Calculated properties

DFT (PBEsol) run on Fe2Pt in Fd-3m, spins parallel finished: magnetic moment = 1.7 μB per atom
DFT-LDA run on GaCuAu2 in P4/mmm finished: density of states within about 0.2 eV of the Fermi level = 0.280 states/eV per atom, mean Fermi velocity = 10.89 10⁵ m/s
HSE06 hybrid DFT run on orthorhombic lead(II) oxide finished: calculated smallest direct gap = 3.231 eV; vs experiment: PbO (P4/nmm): smallest direct gap 2.84 eV (300 K, optical absorption)
PBE+U run on Al3NiCaO7 in Cmme finished: largest spin moment on one atom = 2.140 μB
HSE06 hybrid DFT run on GaCr3N in Cmcm, in the Ti3GaN lattice finished: calculated band gap = 0.0 eV
DFT (PBEsol) run on tetragonal beta-bismuth(III) oxide finished: electron effective mass = 0.29 electron masses
TPSS run on O3-ScNaO2, shear strain of +6.75% between the [0001] and [1-100] directions finished: median energy of the optical transitions = 8.149 eV, energy relative to the unstrained cell = 8.951 meV/atom, shear stress = 3.679 GPa
HSE06+D3(BJ) run on PtTi2S6 in P-3m1, in the Hf2PtS6 lattice finished: calculated smallest direct gap = 0.857 eV
DFT (PBEsol) run on NaAlSi in P4/nmm, -2% biaxial strain in the (001) plane finished: density of states within about 0.2 eV of the Fermi level = 0.174 states/eV per atom, energy relative to the unstrained cell = 6.751 meV/atom, mean in-plane stress, positive in tension = -2.440 GPa
HSE06 hybrid DFT run on In3Cu5Ni4 in P3m1 finished: calculated band gap = 0.0 eV
DFT (PBEsol) run on GeSi2 in Cmcm finished: density of states within about 0.2 eV of the Fermi level = 0.430 states/eV per atom
r2SCAN meta-GGA run on CaTeF6 in C2/m (remark: doubtful: two programs disagree under PBEsol) finished: volume = 19 Å³ per atom
DFT (PBEsol) run on W3Ti2O12 in Pbcn finished: formation energy = -2.4 eV per atom
r2SCAN meta-GGA run on VCuO3 in Im-3 finished: density of states within about 0.4 eV of the Fermi level = 0.499 states/eV per atom
HSEsol run on Co2Ru3 in I4/mmm, -2.4% uniaxial strain parallel to [001] finished: density of states within about 0.2 eV of the Fermi level = 0.587 states/eV per atom, spin polarisation near the Fermi level = -10.15 %, largest spin moment on one atom = 2.165 μB
r2SCAN meta-GGA run on Co7Na4O16 in P2_1 (remark: doubtful: the gap is so narrow that the bands may be inverted) finished: electron effective mass = 5.97 electron masses
r2SCAN meta-GGA run on L12 Pd3Cr finished: volume = 15 Å³ per atom
r²SCAN+D4 run on C10H4N2S2 in P2_1/c finished: formation energy = 0.1 eV per atom
DFT (PBEsol) run on Si2CGe in Cm, +0.75% biaxial strain in the (001) plane finished: volume = 15 Å³ per atom
DFT-LDA run on SnNa2I4 in Cmmm finished: volume = 34 Å³ per atom
HSE06 hybrid DFT run on triiron boride in I-42m finished: density of states within about 0.4 eV of the Fermi level = 0.308 states/eV per atom, spin polarisation near the Fermi level = -39.16 %, largest spin moment on one atom = 3.061 μB
MS-B86bl run on Hf4CO in Pmm2 (remark: doubtful: it includes the strain energy of another functional's geometry) finished: formation energy = -1.2 eV per atom
DFT (PBEsol) run on C14 Os2Y in P6_3/mmc, biaxial ε∥ = +2.4%, (0001) plane (remark: doubtful) finished: energy relative to the unstrained cell = 14.71 meV/atom
BLYP run on Au2AgSb in P4/mmm finished: density of states within about 0.2 eV of the Fermi level = 0.362 states/eV per atom, mean Fermi velocity = 9.311 10⁵ m/s, elastic constant C11 = 78.36 GPa, elastic constant C12 = 57.47 GPa, elastic constant C13 = 70.40 GPa, elastic constant C33 = 86.43 GPa
OFR2 run on Zr4BN3 in Pm-3m, under 2 GPa finished: volume = 12 Å³ per atom
r2SCAN meta-GGA run on NaLi2Ba3SbBi2 in Cm (remark: doubtful: it includes the strain energy of another functional's geometry) finished: energy relative to the Amm2 order = 2.471 meV/atom
r2SCAN meta-GGA run on CdPbS2 in P3m1, under 1 GPa (remark: doubtful) finished: hole mass (harmonic mean over directions) = 0.684 m_e
DFT (PBEsol) run on BaVSe3 in Pm-3m finished: formation energy = -1.1 eV per atom
GFN1-xTB (tight binding) run on Pt3SnZrSe10 in P3m1, biaxial ε∥ = +0.8%, (0001) plane (remark: doubtful: it relaxed to a cell whose proportions differ from the given one's by over 8%) finished: density of states within about 0.4 eV of the Fermi level = 0.564 states/eV per atom, energy relative to the unstrained cell = 0.624 meV/atom, mean in-plane stress, positive in tension = 0.748 GPa
SevenNet-l3i5 (machine-learned potential) run on GePb5C5Sn in Pmm2 finished: bulk modulus = 66 GPa
r2SCAN meta-GGA run on In5N3Sb2 in R3m finished: formation energy = 0.1 eV per atom
PET-OMAD-S (machine-learned potential) run on W3Nb2 in R-3m finished: shear modulus (Hill average) = 80.11 GPa, Young's modulus (Hill average) = 215.6 GPa, elastic constant C11 = 338.0 GPa, elastic constant C12 = 177.7 GPa, elastic constant C13 = 183.7 GPa, elastic constant C33 = 332.7 GPa